| Crystal | Space group | Case | expt. | Functional | Calculated electronic band gap [eV] |
|---|---|---|---|---|---|
| (110)-oriented ordered Ba₀.₅Sr₀.₅O surface | P4/mmm | t_film = 8.2 Å | - | HSE06@PBE | 3.18 |
| HfZrSi₂O₈ | I-4 | - | - | PBE0@PBE | 7.14 |
| ordered Mg₀.₅Zn₀.₅O | - | slab cut parallel to the (11-20) plane, ≈8-Å-thick layer, film plane {110} in the underlying cubic frame, outermost Zn exchanged for Hg | - | HSE06@PBE | 3.27 |
| Ga₄Te₂SeS | - | 2D sheet | - | r²SCAN | 1.43 |
| SiGe | Imm2 | (010) surface, 7.9 Å film, hydrogen-capped | Si0.5Ge0.5 (alloy, amorphous): optical gap = 1.43 eV (film, hydrogenated a-Si,Ge:H, about 50 at.% Ge, magnetron sputtered, Tauc plot) | GGA-PBEsol | 1.04 |
| (001)-oriented trirutile MgTa₂O₆ surface | - | t_film = 4.6 Å | MgTa2O6 (P42/mnm): optical gap = 4.28 eV (at an unstated temperature, from the absorption edge in transmission, on a single crystal) | GGA-PBEsol | 1.53 |
| AlIn5As6 | Cm | (010) surface, 6.4 Å film | - | GGA-PBEsol | 0.48 |
| HfSSe | Cm | - | - | HSE06@PBE | 1.29 |